{"formula": "tetragonal CoNiSi4 (1 0 1) surface", "sg": "P4/mmm, No. 123", "case": "12.4 Å thick film", "xc": "LDA", "remark": "doubtful: it includes the strain energy of another functional's geometry", "surface energy [J m⁻²]": 1.6}
{"formula": "In2Ga4SeS5", "sg": "Cm", "xc": "r2SCAN+D3(BJ)", "cell length a [Å]": 19.16, "lattice parameter b [Å]": 3.698, "c-axis lattice parameter [Å]": 9.115, "ρ [g cm⁻³]": 4.361, "nearest-neighbor distance averaged over all atoms [Å]": 2.389, "conventional-cell β [°]": 118.2}
{"formula": "hexagonal CuS", "xc": "PET-MAD-S 1.6 (machine-learned potential)", "atomic volume [Å³/atom]": 17, "experiment": "volume 17.01 Å³/atom (diffraction)"}
{"formula": "LaAlSi", "sg": "I41md", "case": "neutral La-on-Al antisite, 30-atom cell, from the pure elements", "xc": "MS2", "remark": "doubtful: it includes the strain energy of another functional's geometry", "ΔEf [eV]": 2.5}
{"formula": "orthorhombic Si2CN4 (1 0 0) surface", "sg": "Aea2, No. 41", "case": "8.3 Å thick film", "xc": "LDA", "remark": "doubtful: it includes the strain energy of another functional's geometry", "surface energy [J m⁻²]": 1.5}
{"formula": "half-Heusler TiFeSb (1 1 0) surface", "case": "6.2 Å thick film", "xc": "PBEsol", "magnetic moment per atom [μB/atom]": 0.3}
{"formula": "monoclinic PbZnO2 (0 1 0) surface", "sg": "P2_1/m, No. 11", "case": "12.9 Å thick film", "xc": "HSE06+D3(BJ)", "remark": "doubtful: the cells may differ in a second way, such as a distortion that only some of them made, so their differences needn't come from the stated change", "theoretical smallest valence-to-conduction band gap at the same k-point [eV]": 3.140}
{"formula": "Ti2SiGe", "case": "(010) film, about 7 Å thick (on the ordered crystal's own axes)", "xc": "rev-vdW-DF2", "workfunction [eV]": 4.3}
{"formula": "GeSi2N4", "sg": "P21/m", "case": "(010) surface, 4.5 Å film", "xc": "PBEsol", "surface energy [J m⁻²]": 2.8}
{"formula": "orthorhombic HfSnS4", "sg": "Imma, No. 74", "xc": "PBE", "bulk modulus B [GPa]": 38}
{"formula": "corundum-type Ti2O3 (10-11) surface", "case": "4.2 Å thick film", "xc": "BLYP", "IP [eV]": 3.2}
{"formula": "mullite-type Bi2Al4O9", "case": "v_O⁰ defect (site 3 of 4), 30 atoms/cell", "xc": "mBJ", "theoretical width of the largest electronic gap close to EF [eV]": 2.470, "theoretical HOMO-LUMO energy gap ΔEHL [eV]": 2.470}
{"formula": "Zr3TiRe8", "sg": "P3m1", "xc": "PBEsol", "atomic volume [Å³/atom]": 17}
{"formula": "rhombohedral SnGe", "sg": "R-3m, No. 166", "case": "In_Sn defect, substitution level 1/14", "xc": "PBEsol", "cell length a [Å]": 4.313, "c-axis lattice parameter [Å]": 21.22, "mean distance between the dopant and its 4 nearest neighbours [Å]": 2.661, "relative change in volume per atom [%]": -0.163}
{"formula": "rhombohedral IrCu (11-20) surface", "sg": "R-3m, No. 166", "case": "4.0 Å thick film", "xc": "PBEsol", "density of states N(E) averaged over approximately EF ± 0.2 eV [states/eV per atom]": 1.146}
{"formula": "tetragonal Ni2B (1 0 0) surface", "sg": "I4/mcm, No. 140", "case": "7.4 Å thick film", "xc": "r²SCAN", "density of states N(E) averaged over approximately EF ± 0.2 eV [states/eV per atom]": 0.663}
{"formula": "ferroelectric LiNbO3 (11-20) surface", "case": "10.3 Å thick film", "xc": "PBE", "EA [eV]": 3.8, "experiment": "LiNbO3 (R3c): electron affinity 1.5 eV"}
{"formula": "wurtzite ZnO", "xc": "PW91", "atomic volume [Å³/atom]": 12, "experiment": "volume 11.80 Å³/atom (diffraction)"}
{"formula": "monoclinic AlInGaAs3", "sg": "Cc, No. 9", "xc": "r²SCAN", "ρ [g cm⁻³]": 4.921, "nearest-neighbor distance averaged over all atoms [Å]": 2.481, "cell length a [Å]": 7.116, "lattice parameter b [Å]": 12.34, "c-axis lattice parameter [Å]": 7.112, "conventional-cell β [°]": 109.4}
{"formula": "hexagonal WSiC2 (11-20) surface", "sg": "P6_3mc, No. 186", "case": "7.7 Å thick film", "xc": "PBEsol", "density of states N(E) averaged over approximately EF ± 0.2 eV [states/eV per atom]": 0.484}
{"formula": "In5GaTe5Se", "case": "sheet", "xc": "LAK", "remark": "doubtful: it includes the strain energy of another functional's geometry", "formation energy from the elements [eV atom⁻¹]": -0.5}
{"formula": "orthorhombic RhCo (1 0 0) surface", "sg": "Pmmn, No. 59", "case": "9.1 Å thick film", "xc": "LDA", "nearest-neighbor distance averaged over all atoms [Å]": 2.440, "z_max − z_min of the slab's atomic positions [Å]": 7.722, "smallest interatomic separation [Å]": 2.372}
{"formula": "monoclinic CoPtSi2 (0 0 1) surface", "sg": "P2_1, No. 4", "case": "4.7 Å thick film", "xc": "PBE", "remark": "doubtful", "density of states N(E) averaged over approximately EF ± 0.2 eV [states/eV per atom]": 0.555}
{"formula": "orthorhombic TiPtSiGe (1 0 0) surface", "sg": "Pmn2_1, No. 31", "case": "5.4 Å thick film", "xc": "PBE", "density of states N(E) averaged over approximately EF ± 0.2 eV [states/eV per atom]": 0.671}
{"formula": "IrO2", "case": "(100) thin film, approximately 11 Å thick", "xc": "PBEsol", "density of states N(E) averaged over approximately EF ± 0.2 eV [states/eV per atom]": 0.826}
{"formula": "NiSi", "case": "(001) thin film, approximately 8 Å thick", "xc": "PBEsol", "workfunction [eV]": 4.6}
{"formula": "stishovite (SiO2)", "case": "(1 1 0) facet, 8.9 Å thick film", "xc": "LDA", "IP [eV]": 8.0, "experiment": "SiO2 (amorphous): ionisation energy 9.4 eV"}
{"formula": "trigonal Zr2VN3", "sg": "P-3m1, No. 164", "case": "C_N defect (next to 3 V and 3 Zr), substitution level 1/12", "xc": "PET-MAD-S 1.6 (machine-learned potential)", "ΔE_sub [eV]": 1.1}
{"formula": "CoNi3Si8", "sg": "Cmmm", "case": "Ge substituting for Si (next to 2 Co, 2 Ni and 6 Si), 1 in 16", "xc": "LDA", "ΔE_sub [eV]": 0.7}
{"formula": "2H graphite (C)", "case": "O_i⁰ defect, 36 atoms/cell", "xc": "PBEsol", "remark": "doubtful", "total spin magnetic moment of the cell [μ_B]": 0.141, "largest atomic spin magnetic moment [μ_B]": 0.013}
{"formula": "3R-CaSi2", "sg": "R-3m", "case": "Ge substituting for Si, under -1.2% of biaxial strain in the (0001) plane, 1 in 32", "xc": "PBEsol", "remark": "doubtful", "density of states N(E) averaged over approximately EF ± 0.4 eV [states/eV per atom]": 0.225}
{"formula": "tetragonal ZrSiS (1 0 0) surface", "sg": "P4/nmm, No. 129", "case": "12.4 Å thick film", "xc": "PBE", "surface energy [J m⁻²]": 1.6}